Calculated properties

Compound  Space group  System  Method  Remark  Conduction-band effective mass [m_0]  experiment
Sc2TaNbN4O2  #6  -  LAK  doubtful  1.45  -
sodium actinium lead sulfide (NaAcPb2S4)  #67  -  DFT-PBEsol  -  0.22  -
MgGeO3 (magnesium metagermanate)  #61  -0.75% biaxial strain in the (001) plane  DFT (LDA)  -  0.36  -
low quartz (silica)  -  +4.5% shear strain between [0001] and [11-20]  GLLB-SC  doubtful: the differences between the cells may be largely numerical noise or rounding  0.55  SiO2 (amorphous): electron mass = 0.5 m_e (film, tunnelling effective mass, thermally grown thin oxide, Fowler-Nordheim tunnelling)
Bi2S3 (bismuth sulfide)  #56  +2.4% biaxial strain in the (001) plane  DFT-r2SCAN  -  0.37  Bi2S3 (Pnma): electron mass = 0.76 m_e (polycrystal, 3.4e+19 carriers per cm³, 295 K)
CdMn2SSe2  #44  -  DFT-r2SCAN  not the ground state  0.11  -
lithium chromium bromide (Li2CrBr4)  #12  +1.6% biaxial strain in the (010) plane  DFT-HSE06  -  1.66  -
SnMgSSe  -  nanosheet, +2.25% biaxial strain in its plane  DFT-PBEsol  -  0.22  -
ZnNi2Br6  P-31m  on the lattice of CdNi2Br6  rVV10  -  1.39  -
indium gallium aluminum antimonide (InGa2Al3Sb6)  #146  -  DFT-r2SCAN  -  0.07  -
C4H6N4O3S2  #2  at 3 GPa  DFT (LDA)  -  2.56  -
tin platinum sulfide (Sn2PtS6)  #12  -  vdW-DF-cx  -  0.47  -